When Mg6GeO8 (Fm-3m) is calculated with MACE-MPA-0 (machine-learned potential), the volume per atom is 10.2 Å³/atom.
When ordered Ga0.4Al0.6P (Cm) is calculated with DFT-r2SCAN, the volume per atom is 20.4 Å³/atom.
When In2Ga2AsSbP2 (Pm) is calculated with DFT-PBEsol, the volume per atom is 25.3 Å³/atom.
When HfZr2GeO8 (Cmm2) is calculated with DFT-PBEsol, the volume per atom is 11.8 Å³/atom.
We ran DFT-PBEsol on Mg3Zn2S5 (R3m) and found that its volume per atom is 21.2 Å³/atom.
We ran DFT-r2SCAN on HfAu2 (I4/mmm) and found that its volume per atom is 18.3 Å³/atom.
Measurements on unstrained Cu3AsS4 (Pmn21) find a volume of 18.46 Å³/atom (diffraction). When Cu3AsS4 (P-43m) (+0.8% biaxial strain in the (001) plane) is calculated with PBEsol+D3, the volume per atom is 17.6 Å³/atom.
We ran DFT-PBEsol on ScNbP2 (R3m) and found that its volume per atom is 16.8 Å³/atom.
When AlSiP (R3m) (+2.25% biaxial strain in the (11-20) plane) is calculated with DFT-r2SCAN, the volume per atom is 21.2 Å³/atom.
When Cs2ZnO2 (I4/mmm) is calculated with OFR2, the volume per atom is 25.9 Å³/atom.
We ran DFT-PBEsol on AgHI2 (I4/mcm) and found that its volume per atom is 24.4 Å³/atom.
We ran HISS on Be3Hg2SSe4 (R3m) and found that its volume per atom is 20.7 Å³/atom.
We ran MACE-MPA-0 (machine-learned potential) on MgLa2ZrO6 (R-3) and found that its volume per atom is 13.5 Å³/atom.
Measurements on KLuS2 (R-3m) find a volume of 24.61 Å³/atom (301 K, diffraction). When KLuS2 (P-3m1) is calculated with DFT-HSE06, the volume per atom is 25.3 Å³/atom.
We ran r²SCAN+D3(BJ) on Hf2PtS6 (P-3m1) (-1% uniaxial strain along [11-20]) and found that its volume per atom is 21.0 Å³/atom.
We ran SevenNet-l3i5 (machine-learned potential) on Sm2SbO2 (I4/mmm) and found that its volume per atom is 21.3 Å³/atom.